DFT results

A (110)-cut slab of copper (thickness ≈ 11 Å) was studied in PBE+D3(BJ), where its workfunction equals 4.4 eV.

W2MoS9 [Cmmm] was studied in DFT (PBEsol), where its formation energy per atom equals -0.1 eV per atom.

Within DFT (PBE), Sn at the Ge position in CaPd2Ge2 [I4/mmm, #139] (substituted fraction x = 1/10) is found to have a substitution energy E_sub of 0.2 eV.

Within DFT (r2SCAN), a (010) slab of silicon(IV) oxide [Pna2_1, #33] (10.6 Å thin film) is found to have an ionization potential (IP) of 8.3 eV. In the lab, SiO2 (amorphous) shows an ionisation energy of 9.4 eV.

ordered PdAs0.5P1.5 [P1, #1] was studied in PET-OMat-S (machine-learned potential), where its G_Hill equals 46.53 GPa, its Hill-averaged Young's modulus equals 120.9 GPa, its highest Gamma-point phonon wavenumber of the calculated cell equals 419.2 cm-1, its alloy formation enthalpy from the C2/c parent compounds PdAs2 and PdP2 equals 18.75 meV/atom, its Poisson's ratio (Voigt–Reuss–Hill average) equals 0.299 and its longitudinal wave speed cL in a polycrystal equals 5.269 km s⁻¹.

A (001) slab of calcium molybdenum oxide [I4_1/a, #88] (13.8 Å thin film) was studied in DFT (r2SCAN), where its ionization potential (IP) equals 7.7 eV.

Ga at the In position in TaInSe2 [P-6m2, #187] (doped with 25% gallium) was studied in DFT (PBE), where its mean density of states in a window of roughly ±0.4 eV centred on EF equals 0.430 states/eV per atom.

Within DFT (PBEsol), Ga2ScAlSe6 [R3] is found to have an electron effective mass of 0.13 mₑ.

A two-dimensional crystal of ordered W0.5Mo0.5Te2 [Pmn2_1, #31] (2-layer) was studied in DFT (PBE), where its mean density of states in a window of roughly ±0.2 eV centred on EF equals 0.237 states/eV per atom.

Within DFT (PBEsol), the (100) surface of LaRhSi3 [I4mm] (8.5 Å film) is found to have an average nearest-neighbour interatomic distance of 2.514 angstrom, a film thickness measured between the outermost atomic centers of 6.388 angstrom and a minimum interatomic distance of 2.296 angstrom.

Within DFT (PBEsol), a neutral Au antisite on the La site (site 2 of 2) in LiLa4AuO8 [Cmmm, #65] (pure-element reservoirs, 28-atom supercell) is found to have a formation energy E_f of 8.6 eV.

Within DFT (r2SCAN), a (110) slab of face-centered cubic actinium (5.9 Å thin film) is found to have a calculated band gap of 0.0 eV.

In4N2PSb [P1, #1] was studied in DFT (r2SCAN), where its a-axis lattice constant equals 3.817 angstrom, its unit-cell edge length b equals 6.940 angstrom and its lattice parameter c equals 7.046 angstrom.

BaPtSi3 [I4mm, #107] was studied in DFT (PBEsol), where its formation energy per atom equals -0.7 eV per atom.

rutile CrO2 [P42/mnm] was studied in DFT (PBE), where its a-axis lattice constant equals 4.448 angstrom, its lattice parameter c equals 2.925 angstrom, its crystallographic density Dx equals 4.822 g/cc, its average nearest-neighbour interatomic distance equals 1.909 angstrom and its minimum interatomic distance equals 1.909 angstrom. In experiments on CrO2 (P42/mnm), a = 4.419, c = 2.912 Å (quoted from Porta et al.) and the density is 4.83 g/cm³ (rutile).

Within DFT-LDA, a (010) slab of Ge2N2O [Cmc2_1, #36] (11.6 Å thin film) (remark: doubtful: it includes the strain energy of another functional's geometry) is found to have a γ_surf of 1.8 J m⁻².

Cd at the Ga position in gallium monoarsenide [I-4m2, #119] (-3% biaxial strain in the (001) plane, 1/16 doping) was studied in DFT (PBEsol), where its calculated max. energy gap near EF equals 0.368 eV and its calculated energy gap between occupied and unoccupied states equals 0.000 eV. Measurements on undoped GaAs (cubic, F-43m) find a band gap of 1.35 eV.

A two-dimensional crystal of ordered GaTe0.5Se0.5 [P-3m1, #164] (1 monolayer) was studied in PBE+D3(BJ), where its average nearest-neighbour interatomic distance equals 2.514 angstrom, its thickness t measured between outermost atomic centres equals 4.907 angstrom and its a-axis lattice constant equals 3.932 angstrom.

A two-dimensional crystal of arsenolamprite (arsenic) (2-layer) was studied in optB88-vdW, where its energy of cleavage equals 0.5 J m⁻².

A (001) slab of β-tin difluoride [P2_12_12_1, #19] (8.2 Å thin film) was studied in DFT (PBEsol), where its ionization potential (IP) equals 5.8 eV.

HfZrTi2N4 [Cmmm, #65] was studied in LAK, where its mean density of states in a window of roughly ±0.4 eV centred on EF equals 0.417 states/eV per atom.

Within hybrid DFT (HSE06), a neutral Sc antisite on the In site in ScInO3 [P6_3/mmc, #194] (30 atoms/cell) is found to have a calculated max. energy gap near EF of 3.880 eV and a calculated energy gap between occupied and unoccupied states of 3.880 eV.

Within DFT-LDA, a (11-20) slab of CdZn2Se3 [P3m1, #156] (8.1 Å thin film) is found to have an average nearest-neighbour interatomic distance of 2.400 angstrom, a film thickness measured between the outermost atomic centers of 6.875 angstrom and a minimum interatomic distance of 2.349 angstrom.

Within hybrid DFT (HSE06), a sheet of HfSnSeS3 (remark: doubtful: it includes the strain energy of another functional's geometry) is found to have a mixing energy relative to isostructural HfSnSe4 and HfSnS4 sheets of 14.27 meV/atom.

A (110) slab of Ga2SbBi [I-42d, #122] (4.5 Å thin film) was studied in hybrid DFT (HSE06), where its ionization potential (IP) equals 5.0 eV.

Within DFT (r2SCAN), neutral O in an interstitial position in alpha-titanium(III) bromide (32 atoms/cell) (remark: doubtful: the average over energy may be far from the value at the Fermi level itself, and can even change the other way) is found to have a mean density of states in a window of roughly ±0.4 eV centred on EF of 0.302 states/eV per atom.

Within DFT (PBE), a (100) slab of ordered Cd0.8Hg0.2Te [Imm2, #44] (7.0 Å thin film) is found to have an ionization potential (IP) of 5.2 eV.

Within rev-vdW-DF2, ZrWSe2Te2 [P3m1] is found to have a mean density of states in a window of roughly ±0.4 eV centred on EF of 0.459 states/eV per atom.

Within DFT (PBE), a (010) slab of GeSiN2O [Cm, #8] (7.5 Å thin film) is found to have an average nearest-neighbour interatomic distance of 1.708 angstrom, a film thickness measured between the outermost atomic centers of 7.245 angstrom and a minimum interatomic distance of 1.635 angstrom.

Within DFT (PBEsol), HfGeZrTiO8 [P2] is found to have an ε∞ (isotropic average) of 4.834 and an isotropically averaged refractive index n(λ → ∞) of 2.199.

A (010) slab of Co2Si-type dinickel germanide (5.7 Å thin film) was studied in DFT (PBEsol), where its workfunction equals 4.9 eV.

A neutral C vacancy in siderite (FeCO3) [R-3c] (30-atom cell) was studied in DFT (r2SCAN) (remark: doubtful), where its mean density of states in a window of roughly ±0.4 eV centred on EF equals 0.230 states/eV per atom and its degree of spin polarisation around EF equals -98.59 %.